Computed values

NiSb3 [Im-3, #204], keeping the RhSb3 lattice / r²SCAN / calculated band gap: 0.0 eV
quartz (silica) [P3_221, #154], under biaxial strain of +1.6% in the (0001) plane, other dimensions fixed / r²SCAN / calculated band gap: 6.5 eV; vs experiment: unstrained SiO2 (quartz, P3121): band gap = 9.0 eV (approximate)
HfZr4NbN6 [Cm, #8], under biaxial strain of +3% in the (001) plane, other dimensions fixed / r²SCAN / calculated band gap: 0.0 eV
NiPtAg2Cu4 [P4/mmm, #123], under biaxial strain of +2.4% in the (001) plane, other dimensions fixed / PBEsol / calculated band gap: 0.0 eV
gallium telluride, two-dimensional crystal / HSE06@PBE / calculated band gap: 2.0 eV
Sn3PtS8 [R-3m, #166] / HSE06 / calculated band gap: 1.9 eV
TiSSe [P3m1], on the lattice of HfSSe / r²SCAN / calculated band gap: 0.4 eV
Ge2Si [P3m1] / WC / calculated band gap: 0.0 eV
ordered Mg0.4Cd0.2Zn0.4O [Cm, #8], ordered, space group R3m, 40% unlike pairs / PBE / calculated band gap: 0.5 eV
BiSbSe2I2 [Pmn2_1, #31], -2.25% biaxial strain parallel to (010) / PBE+D3(BJ) / calculated band gap: 1.3 eV
ordered W0.5Mo0.5O2 [P-6m2, #187], under biaxial strain of -3% in the (0001) plane, other dimensions fixed / HSE06@PBE / calculated band gap: 2.0 eV
Ge2Sb2Se5 [Cm] / r²SCAN / calculated band gap: 0.2 eV
Pb6SnS7 [R-3, #148] / PBEsol / calculated band gap: 0.0 eV
niobium phosphide [I4_1md, #109], at 4 GPa / PBE / calculated band gap: 0.0 eV; vs experiment: NbP (non-centrosymmetric tetragonal, I41md) at ambient pressure: band gap = 0 eV (metallic, no gap)
monoclinic ZrO2 [P21/c], +1.5% uniaxial strain along [010] / AM05 / calculated band gap: 3.6 eV; vs experiment: unstrained ZrO2 (P21/c): band gap = 5.5 eV
ordered ZnS0.25Se0.5Te0.25 [P3m1, #156], under biaxial strain of +2.4% in the (0001) plane, other dimensions fixed / PBEsol+D3(BJ) / calculated band gap: 0.4 eV